Calculated properties

Compound, Space group, System, Method, Remark, Mean atomic volume [Å^3/atom], observed
ScHfO2, P63/mmc, -, r2SCAN, -, 11.4, -
Ni1 O4 Ta1, I-4m2, -, PET-OMat-S (machine-learned potential), doubtful: it relaxed to a cell whose proportions differ from the given one's by over 8%, 12.4, -
NaBC, P63/mmc, -1.5% biaxial strain in the (0001) plane, PBEsol, -, 9.2, -
O3 W1, Pbcm, -, PET-OMat-S (machine-learned potential), doubtful, 14.3, O3 W1 (P21/c): volume 13.24 Å³/atom (diffraction)
Ba2 La1 O6 Zr1, C2/m, at 12 GPa, HSE06, -, 15.2, -
Au1 Cs1 Mg1 S2, Cmme, -, r2SCAN, -, 27.4, -
Cd1 Ge8 Mg3, R-3m, -, r2SCAN, -, 21.3, -
C1 Si4 Sn1, Cm, -, r2SCAN, -, 18.7, -
L12 Pt3Ag, -, -, BEEF-vdW, -, 16.4, volume 14.83 Å³/atom (diffraction)
Hf4AuSnN2, P-6m2, -, OFR2, -, 15.9, -
Ti2Si3C5, P3m1, -, PET-MAD-S 1.6 (machine-learned potential), -, 11.4, -
Hf3ZrV4Ge4, I4mm, -, r2SCAN, -, 16.5, -
Mo2 W1, P-1, -1.5% biaxial strain in the (010) plane, HISS, -, 15.2, -
In1 O4 W1, Cmmm, +2% biaxial strain in the (001) plane, MS-PBEl, -, 12.6, -
Ga1 N1 V1 Zr2, Cmc21, -, PET-OMat-S (machine-learned potential), -, 15.4, -
Cl4 K2 Pd1, P4/mmm, -, LAK, -, 28.7, volume 28.77 Å³/atom (diffraction)
N3 Na1, P4/mmm, -, r2SCAN, -, 13.2, -
Ag3 Cu1 Sn2 Y4, Cm, -, r2SCAN, -, 23.1, -
SrTiSb, I4/mmm, +0.5% biaxial strain in the (110) plane, r2SCAN+SOC, -, 27.9, -
InGaSe2, P3m1, at 1.5 GPa, HSE06+D3, -, 25.9, -
cubic LiZnSb, -, -, PET-MAD-S 1.6 (machine-learned potential), -, 21.1, -
Hf2 Nb1 S4 Se4 Ta1, C2/m, -, r2SCAN+D3(BJ), -, 22.1, -
Bi1 Sn2 Sr1, P4/mmm, -, vdW-DF3-opt1, -, 29.0, -
Cd2 S5 Te2 Zn5, R3m, -, Stillinger-Weber (force field), -, 23.7, -